Calculated properties

formula & space group & case & theory & remark & result & experiment \\
\hline
metacinnabar (HgS) & - & - & DFT-PBEsol & - & shear modulus (Hill average) 15.85 GPa; Young's modulus (Hill average) 43.72 GPa; elastic constant C11 71.36 GPa; elastic constant C12 54.69 GPa; elastic constant C44 24.34 GPa; Poisson's ratio (Hill average) 0.379 & C11 81.3 GPa (β, 300 K), C12 62.2 GPa (β, 300 K), C44 26.4 GPa (β, 300 K) \\
Si3 Sn1 & R3m, #160 & - & DFT-PBEsol & - & shear modulus (Hill average) 44.64 GPa; Young's modulus (Hill average) 111.5 GPa; elastic constant C11 135.9 GPa; elastic constant C12 44.74 GPa; elastic constant C13 36.97 GPa; elastic constant C33 155.6 GPa & - \\
TiVC2 & P4/mmm & - & PET-OMAD-S (machine-learned potential) & - & shear modulus (Hill average) 171.1 GPa; Young's modulus (Hill average) 419.1 GPa; elastic constant C11 478.8 GPa; elastic constant C12 176.4 GPa; elastic constant C13 102.3 GPa; elastic constant C33 561.9 GPa & - \\
LuN & Fm-3m & - & PET-OMAD-S (machine-learned potential) & - & shear modulus (Hill average) 142.2 GPa; Young's modulus (Hill average) 326.1 GPa; elastic constant C11 336.2 GPa; elastic constant C12 62.74 GPa; elastic constant C44 145.9 GPa; Poisson's ratio (Hill average) 0.147 & - \\
C1 Ca1 N2 & R-3m, #166 & +1.5% isotropic strain within the (0001) plane & DFT-PBEsol & - & shear modulus (Hill average) 19.51 GPa; Young's modulus (Hill average) 53.47 GPa; elastic constant C11 97.06 GPa; elastic constant C12 33.15 GPa; elastic constant C13 51.63 GPa & - \\
B6 Hf2 Ti1 & R-3m, #166 & - & PET-OMAD-S (machine-learned potential) & - & shear modulus (Hill average) 217.4 GPa; Young's modulus (Hill average) 497.1 GPa; highest zone-centre vibration of the computed cell 820.7 cm⁻¹; energy of mixing from TiB2 and HfB2 in the P6/mmm structure 19.25 meV/atom; Poisson's ratio (Hill average) 0.143; longitudinal speed of sound in a polycrystal 7.500 km/s & - \\
Al1 Ga1 Sb2 & R-3m, #166 & - & PET-OMAD-S (machine-learned potential) & - & shear modulus (Hill average) 18.97 GPa; Young's modulus (Hill average) 51.50 GPa; elastic constant C11 85.35 GPa; elastic constant C12 38.84 GPa; elastic constant C13 55.17 GPa; elastic constant C33 71.14 GPa & - \\
As1 B1 Ga1 Sb1 & R3m, #160 & - & MACE-MPA-0 (machine-learned potential) & - & shear modulus (Hill average) 36.16 GPa; Young's modulus (Hill average) 92.91 GPa; elastic constant C11 127.8 GPa; elastic constant C12 50.01 GPa; elastic constant C13 39.66 GPa; elastic constant C33 133.5 GPa & - \\
galena (PbS) & Fm-3m, #225 & - & DFT-PBEsol & - & shear modulus (Hill average) 33.17 GPa; Young's modulus (Hill average) 84.10 GPa; elastic constant C11 149.0 GPa; elastic constant C12 15.96 GPa; elastic constant C44 19.98 GPa & shear modulus 31.9 GPa (galena, 298 K, Voigt-Reuss-Hill average), Young's modulus 71.5 GPa (galena), C11 127 GPa (rock salt, 300 K), C12 29.8 GPa (cubic), C44 25 GPa (galena, single crystal, 298 K) \\
bcc Na & - & - & PET-OMAD-S (machine-learned potential) & - & shear modulus (Hill average) 2.15 GPa; Young's modulus (Hill average) 5.93 GPa; elastic constant C11 8.31 GPa; elastic constant C12 7.85 GPa; elastic constant C44 6.13 GPa; Poisson's ratio (Hill average) 0.377 & shear modulus 2.53 GPa (bcc, 298 K), Young's modulus 6.8 GPa (bcc, 298 K), C11 7.3 GPa (300 K), C12 6.2 GPa (bcc, 298 K), C44 4.19 GPa (single crystal, 299 K, adiabatic), Poisson's ratio 0.34 (bcc, 298 K) \\
C3 Ca2 Mg1 N6 & C2/m, #12 & - & PET-OMAD-S (machine-learned potential) & - & shear modulus (Hill average) 22.64 GPa; Young's modulus (Hill average) 61.97 GPa; highest zone-centre vibration of the computed cell 2069 cm⁻¹; energy of mixing from CaCN2 and MgCN2 in the R-3m structure 9.446 meV/atom; Poisson's ratio (Hill average) 0.368; longitudinal speed of sound in a polycrystal 6.745 km/s & - \\
AgCuS & Cmcm & - & DFT-PBEsol & - & shear modulus (Hill average) 17.02 GPa; Young's modulus (Hill average) 46.11 GPa; Poisson's ratio (Hill average) 0.355; longitudinal speed of sound in a polycrystal 3.438 km/s; transverse speed of sound in a polycrystal 1.632 km/s; elastic Debye temperature 210.0 K & - \\
Al1 As1 & - & uniaxial [001] strain of +3% & DFT-PBEsol & - & shear modulus (Hill average) 39.15 GPa; Young's modulus (Hill average) 98.76 GPa; energy relative to the unstrained cell 4.746 meV/atom; uniaxial stress, positive in tension 2.305 GPa; Poisson's ratio (Hill average) 0.261 & unstrained Al1 As1 (F-43m): shear modulus 42.4 GPa, Young's modulus 116 GPa; unstrained Al1 As1 (zincblende, F-43m): Poisson's ratio 0.3 \\
BeRh & Pm-3m & - & PET-OMAD-S (machine-learned potential) & - & shear modulus (Hill average) 105.0 GPa; Young's modulus (Hill average) 269.8 GPa; elastic constant C11 370.5 GPa; elastic constant C12 127.0 GPa; elastic constant C44 95.17 GPa; Poisson's ratio (Hill average) 0.284 & - \\
rock-salt CaTe & Fm-3m & - & DFT-PBEsol & - & shear modulus (Hill average) 25.64 GPa; Young's modulus (Hill average) 63.57 GPa; elastic constant C11 94.66 GPa; elastic constant C12 13.75 GPa; elastic constant C44 18.73 GPa; highest zone-centre vibration of the computed cell 171.4 cm⁻¹ & - \\
NiAs-type VP & P63/mmc & - & PET-OMAD-S (machine-learned potential) & - & shear modulus (Hill average) 122.1 GPa; Young's modulus (Hill average) 295.3 GPa; elastic constant C11 238.3 GPa; elastic constant C12 86.36 GPa; elastic constant C13 141.5 GPa; elastic constant C33 383.1 GPa & - \\
Al1 C2 Nb1 & P3m1, #156 & - & PET-OMat-S (machine-learned potential) & doubtful & shear modulus (Hill average) 88.37 GPa; Young's modulus (Hill average) 230.4 GPa; elastic constant C11 313.6 GPa; elastic constant C12 195.7 GPa; elastic constant C13 96.10 GPa; elastic constant C33 357.9 GPa & - \\
InN & F-43m & - & DFT-PBEsol & - & shear modulus (Hill average) 52.77 GPa; Young's modulus (Hill average) 140.1 GPa; elastic constant C11 172.3 GPa; elastic constant C12 116.2 GPa; elastic constant C44 80.46 GPa; highest zone-centre vibration of the computed cell 560.5 cm⁻¹ & - \\
Be7 Mg1 & P-6m2, #187 & - & PET-OMAD-S (machine-learned potential) & - & shear modulus (Hill average) 78.37 GPa; Young's modulus (Hill average) 184.0 GPa; highest zone-centre vibration of the computed cell 617.7 cm⁻¹; Poisson's ratio (Hill average) 0.174; longitudinal speed of sound in a polycrystal 10.25 km/s; transverse speed of sound in a polycrystal 6.441 km/s & - \\
C4 Nb1 Ta1 Ti2 & P4/mmm, #123 & - & MACE-MPA-0 (machine-learned potential) & - & shear modulus (Hill average) 210.3 GPa; Young's modulus (Hill average) 514.0 GPa; elastic constant C11 577.8 GPa; elastic constant C12 215.3 GPa; elastic constant C13 131.1 GPa; elastic constant C33 661.0 GPa & - \\
Mg3Sb2 & P-3m1 & at 1 GPa & PET-OMAD-S (machine-learned potential) & - & shear modulus (Hill average) 20.30 GPa; Young's modulus (Hill average) 53.23 GPa; elastic constant C11 77.79 GPa; elastic constant C12 40.68 GPa; elastic constant C13 27.61 GPa; elastic constant C33 77.26 GPa & Mg3Sb2 (P-3m1) at ambient pressure: shear modulus 15.7 GPa (resonant ultrasound spectroscopy), Young's modulus 41 GPa (approximate value) \\
Cu3 Pt2 & P-3m1, #164 & - & PET-OMAD-S (machine-learned potential) & - & shear modulus (Hill average) 20.79 GPa; Young's modulus (Hill average) 59.87 GPa; elastic constant C11 217.2 GPa; elastic constant C12 164.0 GPa; elastic constant C13 103.2 GPa; elastic constant C33 327.2 GPa & - \\
Cd1 Hg1 S2 & P-4m2, #115 & - & DFT-PBEsol & - & shear modulus (Hill average) 16.60 GPa; Young's modulus (Hill average) 45.64 GPa; elastic constant C11 89.66 GPa; elastic constant C12 38.82 GPa; elastic constant C13 54.75 GPa & - \\
Cu3 Ni3 Sn2 & P-6m2, #187 & - & MACE-MPA-0 (machine-learned potential) & - & shear modulus (Hill average) 49.58 GPa; Young's modulus (Hill average) 131.9 GPa; elastic constant C11 185.8 GPa; elastic constant C12 93.57 GPa; elastic constant C13 96.09 GPa; elastic constant C33 224.6 GPa & - \\
Al2 In1 N4 Sc1 & P4mm, #99 & - & PET-OMAD-S (machine-learned potential) & - & shear modulus (Hill average) 58.14 GPa; Young's modulus (Hill average) 159.4 GPa; elastic constant C11 434.0 GPa; elastic constant C12 51.31 GPa; elastic constant C13 131.9 GPa; elastic constant C33 351.2 GPa & - \\
Mg2Ni3B & R-3m & - & SevenNet-0 (machine-learned potential) & - & shear modulus (Hill average) 50.89 GPa; Young's modulus (Hill average) 136.6 GPa; elastic constant C11 235.5 GPa; elastic constant C12 117.1 GPa; elastic constant C13 91.50 GPa; elastic constant C33 230.3 GPa & - \\
Cl1 In1 & Cmcm, #63 & - & PET-OMAD-S (machine-learned potential) & - & shear modulus (Hill average) 7.90 GPa; Young's modulus (Hill average) 21.12 GPa; Poisson's ratio (Hill average) 0.337; longitudinal speed of sound in a polycrystal 2.670 km/s; transverse speed of sound in a polycrystal 1.324 km/s; elastic Debye temperature 146.2 K & - \\
As1 In1 & - & - & DFT-PBE & - & shear modulus (Hill average) 25.23 GPa; Young's modulus (Hill average) 64.49 GPa; elastic constant C11 70.60 GPa; elastic constant C12 37.31 GPa; elastic constant C44 33.35 GPa; Poisson's ratio (Hill average) 0.278 & shear modulus 29.5 GPa (isotropic average of measured elastic constants), Young's modulus 74 GPa, C11 83.29 GPa (zincblende, 298 K, n-type, ultrasound), C12 45.3 GPa, C44 39.6 GPa, Poisson's ratio 0.3 \\
In4Sb3P & P-43m & - & DFT-PBEsol & - & shear modulus (Hill average) 22.42 GPa; Young's modulus (Hill average) 58.11 GPa; highest zone-centre vibration of the computed cell 274.0 cm⁻¹; energy of mixing from InP and InSb in the F-43m structure 33.27 meV/atom; Poisson's ratio (Hill average) 0.296; Vickers hardness (empirical estimate) 3.386 GPa & - \\
Al1 Co2 Nb1 & P4/mmm, #123 & - & SevenNet-0 (machine-learned potential) & - & shear modulus (Hill average) 45.46 GPa; Young's modulus (Hill average) 127.7 GPa; elastic constant C11 270.3 GPa; elastic constant C12 184.0 GPa; elastic constant C13 196.0 GPa; elastic constant C33 330.7 GPa & - \\
InAlN2 & P3m1 & - & DFT-PBEsol & - & shear modulus (Hill average) 75.76 GPa; Young's modulus (Hill average) 196.6 GPa; elastic constant C11 262.9 GPa; elastic constant C12 108.8 GPa; elastic constant C13 96.08 GPa & - \\
F1 Sb1 Sr1 Zn1 & P4/nmm, #129 & - & PET-OMAD-S (machine-learned potential) & - & shear modulus (Hill average) 18.72 GPa; Young's modulus (Hill average) 49.71 GPa; elastic constant C11 97.41 GPa; elastic constant C12 27.56 GPa; elastic constant C13 39.02 GPa; elastic constant C33 48.26 GPa & - \\